formula, space group, case, functional, remark, result, expt.
Hf2Ta2C3, C2/m, "(001) facet, 10.6 Å slab", rev-vdW-DF2, doubtful: it includes the strain energy of another functional's geometry, specific surface energy 2.83 J/m2, -
Ta3Nb2Au, P4/mmm, "(101) facet, 12.6 Å slab", HSE06, -, average DOS within approximately ±0.2 eV of the Fermi level 0.748 states/eV per atom, -
Ba6Mg5Ag, Cmmm, -, N12, doubtful: it includes the strain energy of another functional's geometry, enthalpy of formation -0.01 eV atom⁻¹, -
Al6P2As3Sb, P3m1, "neutral phosphorus on the antimony site (PSb), 48-site supercell, all Δμ = 0 relative to the elemental phases", MS2, doubtful: it includes the strain energy of another functional's geometry, energy of formation -1.38 eV, -
pyrite-type MgSe2, Pa-3, "bromine incorporated on the selenium sublattice (BrSe), 1 in every 16 substituted", r2SCAN, -, lattice parameter a 6.485 Å; average distance from the dopant site to its 4 nearest neighbors 2.772 Å; volume change per atom 0.972 %, -
V2GaC, P63/mmc, "Au substituting for V, 1 in 16", r2SCAN, -, substitutional energy 3.71 eV, -
Fe3As, P6_3/mmc, "(10-10) facet, 8.7 Å slab", r2SCAN, -, magnetic moment 2.09 μB per atom, -
ordered Ga0.5Al0.5Cl2, P2_1/c, "(001) facet, 9.4 Å slab", HSE12, -, CBM depth below vacuum 2.13 eV, -
Nb4MoSi3, C2/c, "Cr substituting for Mo, 1 in 4", r2SCAN+rVV10, -, substitutional energy 0.45 eV, -
HgZnSeTe, P3m1, "(11-20) surface, 10.7 Å film", PBEsol, -, specific surface energy 0.14 J/m2, -
TiMo7, R-3m, "neutral titanium vacancy (VTi), 32-atom simulation cell", BEEF-vdW, -, average DOS within approximately ±0.4 eV of the Fermi level 0.693 states/eV per atom, -
KAsS3, P2_1, "neutral sulfur on the arsenic site (SAs), 30-atom simulation cell", r2SCANh, doubtful, calculated largest gap near E_F 1.238 eV, -
CaBiS2Cl, C2/m, "(100) facet, 6.6 Å slab", BEEF-vdW, -, calculated band gap 1.37 eV, -
ordered Mg0.5Zn0.5Se, Cm, "neutral selenium vacancy (VSe) (site 5 of 8), 32-site supercell, all Δμ = 0 relative to the elemental phases", PET-OMat-S (machine-learned potential), -, energy of formation 3.40 eV, -
ordered PtS0.75Se1.25, -, "nitrogen incorporated on the selenium sublattice (NSe) (site 4 of 5) in a sheet, 10% N doping", r2SCAN+D3(BJ)-ATM, doubtful, E_vac − E_F 5.33 eV, -
θ-TaN, P-6m2, "Na substituting for Ta, 1 in 18", HSE06, -, substitutional energy 4.71 eV, -
ZrGaSe, P4/nmm, "(100) surface, 9.1 Å film", r2SCAN, -, average DOS within approximately ±0.2 eV of the Fermi level 0.585 states/eV per atom, -
GeS, P3m1, "sheet, layer count 1", HSE06, doubtful, IP 7.14 eV, "GeS (orthorhombic layered, Pnma): ionisation energy = 5.74 eV (XPS)"
Zr3Pd4, R-3, "In substituting for Pd (site 2 of 3), 1 in 16", PBEsol, -, average DOS within approximately ±0.4 eV of the Fermi level 0.842 states/eV per atom, -
Ni2Mo3O8, P6_3mc, "silicon incorporated on the oxygen sublattice (SiO) (next to 2 Mo and 2 Ni), 1 in every 16 substituted", PBEsol, "doubtful: the moment doesn't fit the electron count, so bands are partly filled on this k-mesh", calculated HOMO-LUMO energy gap ΔE_HL 0.000 eV, -
Ga3AlN4, Pmm2, "Si substituting for N (next to 1 Al and 3 Ga), 1 in 16", r2SCAN, -, substitutional energy 6.34 eV, -
Nb3Pd, Cmmm, "(010) surface, 4.4 Å film", HSE12s, -, calculated band gap 0.00 eV, -
Ta4Rh5In, P4/mmm, -, HSE06, -, average DOS within approximately ±0.2 eV of the Fermi level 0.583 states/eV per atom, -
CrSeBr, Pmmn, -, LDA, -, lowest zone-centre optic mode frequency (negative when imaginary) 67.47 cm-1, -
AuCuSnBi, P3m1, -, PET-MAD-S 1.6 (machine-learned potential), -, compression modulus 82 GPa, -
Zr6MnSnPb, P-6, -, r2SCAN+rVV10, -, average volume per atom 21.6 A^3/atom, -
Nb5VW4, P4/mmm, "(110) surface, 9.0 Å film", PBEsol, -, specific surface energy 2.82 J/m2, -
AuAlS2, R-3m, "neutral sulfur vacancy (VS), 64-atom simulation cell", r2SCAN, -, calculated largest gap near E_F 2.027 eV; calculated HOMO-LUMO energy gap ΔE_HL 2.027 eV, -
KEuPdO3, C2/m, "lead incorporated on the europium sublattice (PbEu), 1 in every 6 substituted", PET-OMat-S+D3(BJ) (machine-learned potential), -, substitutional energy 4.97 eV, -
BaPd2Al9, P6/mmm, -, HSE06, -, average DOS within approximately ±0.4 eV of the Fermi level 0.299 states/eV per atom, -
CdHg3S2Te2, Amm2, -, HSE06, -, average volume per atom 30.4 A^3/atom, -
KRbAsOF5, Imm2, -, OFR2, doubtful, hole eff. mass (directional harmonic avg.) 3.117 m₀, -